PET-OMAD-S (machine-learned potential) predicts that trigonal Ni<sub>2</sub>HfP<sub>2</sub> (P-3m1) has a volume of 13.9 Å³/atom. vdW-DF-cx gives Cu7Si (Fm-3m) a volume of 11.6 Å³/atom. DFT (LDA) gives trigonal SnSi<sub>5</sub> (P3m1) a volume of 21.7 Å³/atom. PET-OMAD-S (machine-learned potential) predicts that Y2AlSi2 (Immm) (-0.5% biaxial strain in the (001) plane) has a volume of 19.7 Å³/atom. Experimentally, unstrained Y2AlSi2 (Immm) has a volume of 20.17 Å³/atom (diffraction). HISS gives triclinic AgTiF<sub>6</sub> (P-1) a volume of 16.0 Å³/atom. Experiment gives it a volume of 14.10 Å³/atom (diffraction). HISS+SOC gives Ca2Cd2SiGe (Imma) a volume of 23.6 Å³/atom. TM gives trigonal ZnSr<sub>2</sub>BaSi<sub>2</sub>O<sub>8</sub> (P-3m1) ((11-20) in-plane biaxial strain of -2.25%) a volume of 12.8 Å³/atom. DFT-PBEsol gives LuTaC2 (R-3m) a volume of 12.2 Å³/atom. DFT-PBEsol gives tetragonal ZnAgAu<sub>2</sub> (P4/mmm) (at a pressure of 6 GPa) a volume of 15.6 Å³/atom. HISS predicts that ScGeSb (P4/nmm) has a volume of 21.1 Å³/atom. PET-OMAD-S+D3(BJ) (machine-learned potential) predicts that hexagonal PtS<sub>2</sub> (P6<sub>3</sub>mc) ((0001) in-plane biaxial strain of -0.8%) (remark: doubtful: it relaxed to a cell whose proportions differ from the given one's by over 8%) has a volume of 17.1 Å³/atom. Measurements on unstrained PtS2 (P-3m1) find a volume of 18.26 Å³/atom (diffraction). PET-OMAD-S (machine-learned potential) gives tetragonal YScN<sub>2</sub> (P4/nmm) a volume of 12.8 Å³/atom. DFT-PBEsol predicts that tetragonal In<sub>3</sub>P<sub>2</sub>Sb (I-4m2) (at a pressure of 2 GPa) has a volume of 27.3 Å³/atom. DFT-PBEsol predicts that BaZnO2 (R-3m) (at 3 GPa) has a volume of 20.6 Å³/atom. In the lab, BaZnO2 (P3121) at ambient pressure shows a volume of 17.00 Å³/atom (diffraction). DFT-PBEsol predicts that Sc3SiTe2 (C2/m) (remark: doubtful: it relaxed to a cell whose proportions differ from the given one's by over 8%) has a volume of 22.9 Å³/atom. DFT (r2SCAN) gives stannite-type ZnAg<sub>2</sub>GeSe<sub>4</sub> a volume of 24.8 Å³/atom. LAK predicts that trigonal HfSc<sub>3</sub>Sb<sub>2</sub>C<sub>2</sub> (P3m1) has a volume of 18.3 Å³/atom. hybrid DFT (HSE06) predicts that tetragonal RuHf<sub>2</sub> (P4/mmm) has a volume of 18.7 Å³/atom. r²SCAN+rVV10 gives LuScTe2BrCl (Pmm2) (+1.5% biaxial strain in the (001) plane) a volume of 31.9 Å³/atom. PET-OMAD-S+D3(BJ) (machine-learned potential) predicts that tetragonal Ga<sub>2</sub>AsSb (P-4m2) ((001) in-plane biaxial strain of +1.5%) has a volume of 25.0 Å³/atom. hybrid DFT (HSE06) gives orthorhombic Sn<sub>2</sub>Si<sub>2</sub>CGe<sub>3</sub> (Amm2) (-4.5% strain applied along the [001] axis) a volume of 21.1 Å³/atom. mBEEF gives ScIrSn (F-43m) a volume of 21.0 Å³/atom. DFT-PBEsol predicts that BeCd4Se3Te2 (Imm2) (at 3 GPa) has a volume of 26.5 Å³/atom. r²SCAN+D4 predicts that monoclinic In<sub>2</sub>Ba<sub>3</sub>P<sub>4</sub> (C2/c) has a volume of 30.1 Å³/atom.